Computed values

monoclinic Sr2N2S (#15) by r2SCAN meta-GGA -> total magnetic moment per atom 0.00 Bohr magnetons per atom
trigonal sodium cadmium neptunium bromide NaCdNpBr6 (#163) by r2SCAN+U -> total magnetic moment per atom 0.44 Bohr magnetons per atom
Y6ZnSb2 (P-62m) by r2SCAN+rVV10 -> total magnetic moment per atom 0.68 Bohr magnetons per atom
orthorhombic Cs5P2I2 (#64) by r2SCAN+rVV10 -> total magnetic moment per atom 0.11 Bohr magnetons per atom
Li5VO4F (Cc) by r2SCAN+U -> total magnetic moment per atom 0.09 Bohr magnetons per atom
hexagonal calcium iridium oxide CaIrO3 (#182) by r2SCAN meta-GGA -> total magnetic moment per atom 0.10 Bohr magnetons per atom [experimental value: CaIrO3 (Cmcm): saturation moment per atom = 0.008 μB (polycrystal, 5 K, SQUID magnetometry)]
tetragonal lanthanum cerium boride LaCe3B24 (#123) by r2SCAN meta-GGA -> total magnetic moment per atom 0.12 Bohr magnetons per atom
cubic cesium sodium ytterbium bromide Cs2NaYbBr6 (#225) by r2SCAN+rVV10 -> total magnetic moment per atom 0.00 Bohr magnetons per atom
monoclinic Co2PoO3Cl2 (#11) by r2SCAN+U+rVV10 -> total magnetic moment per atom 0.00 Bohr magnetons per atom
BaRu3O12 (R3c) by r2SCAN meta-GGA -> total magnetic moment per atom 0.12 Bohr magnetons per atom
orthorhombic lithium oxide LiO2 (#71) by r2SCAN meta-GGA -> total magnetic moment per atom 0.00 Bohr magnetons per atom
trigonal rubidium potassium uranium bromide RbKUBr6 (#163) by r2SCAN+U -> total magnetic moment per atom 0.22 Bohr magnetons per atom
orthorhombic magnesium chromium oxide Mg3Cr2O8 (#20) by r2SCAN+U -> total magnetic moment per atom 0.15 Bohr magnetons per atom
Sc12Co5Bi (Immm) by r2SCAN meta-GGA -> total magnetic moment per atom 0.00 Bohr magnetons per atom
NaAgNpBr6 (P-31c) by r2SCAN+U -> total magnetic moment per atom 0.00 Bohr magnetons per atom
Ni3Mn2Nb(PO4)6 (P1) by r2SCAN+U -> total magnetic moment per atom 0.36 Bohr magnetons per atom